Task: estimate the r²SCAN result for Na3AlF6 (space group P21/c) (remark: of the electrons alone, at long wavelengths).
Answer: refractive index 1.36 and Δn 0.00150
In the lab, Na3AlF6 (P21/c) shows a refractive index of 1.35 (at 5000 nm) and a size of the birefringence of 0.001 (cryolite, monoclinic, at 589 nm, maximum birefringence).

Q: What does B3LYP give for double perovskite Cs2NaFeCl6 (space group Fm-3m) (on the r2SCAN+U+rVV10 structure)?
A: The calculated minimum direct band gap is 3.18 eV.
As measured, it has an optical gap of 2.1 eV (roughly, at room temperature, by optical absorption and photoluminescence, on a single crystal).

Q: What does rev-vdW-DF2 give for vacancy-ordered double perovskite cesium tellurium bromide (space group Fm-3m)?
A: The formation energy from the elements is -1.14 eV/atom.

Task: estimate the r²SCAN result for CaO (calcium oxide).
Answer: TO(Γ) frequency 284 cm⁻¹
As measured, it has a zone-centre TO phonon of 295 cm⁻¹.

Task: estimate the HSEsol result for LaIn3 (space group Pm-3m).
Answer: volume per atom 26.1 Å^3/atom

Q: What does PBE0 give for L12 LuPt3 (space group Pm-3m)?
A: The magnetization M is 0.06 μB/atom.

Q: What does AM05 give for LiFePO4 (space group Pnma) (remark: in its own antiferromagnetic order)?
A: The magnetization M is 0.00 μB/atom.
Experimentally, LiFePO4 (Pnma) has a saturation moment per atom of 0.6286 μB (orthorhombic olivine, single crystal, in a saturating field, 5 K, pulsed-field magnetization).

Task: estimate the LDA result for alpha-Fe2O3 (space group R-3c).
Answer: formation energy from the elements -1.54 eV/atom
Measurements on it find a formation enthalpy of -824.2 kJ/mol.

Q: What does r2SCAN0 give for type-IX clathrate Ba6Ge25?
A: The formation energy from the elements is -0.29 eV/atom.

Q: What does PBEsol give for Na3VB6O13 (space group P2_12_12_1)?
A: The lattice parameter a is 7.678 angstrom, the lattice parameter b is 10.229 angstrom and the unit-cell edge length c is 12.573 angstrom.
When it is measured, a = 7.736, b = 10.188, c = 12.57 Å (273 K, diffraction, on the paper's own axes).

Task: estimate the r2SCAN+D3 result for antiferroelectric potassium cyanide.
Answer: K0 19 GPa
Experimentally, KCN (cubic, Fm-3m) has a bulk modulus of 14.3 GPa (single crystal, 298 K, derived from single-crystal elastic constants).

Task: estimate the r2SCAN+D3 result for GaAs (gallium arsenide).
Answer: longitudinal sound speed 5.11 km/s, shear-wave speed 3.01 km/s and Debye temperature 350 K
As measured, GaAs (F-43m) has a longitudinal speed of sound of 5.2 km/s (293 K), a transverse speed of sound of 3.35 km/s (single crystal, 300 K, piezoelectrically active shear mode) and a Debye temperature of 344 K (zincblende, 300 K).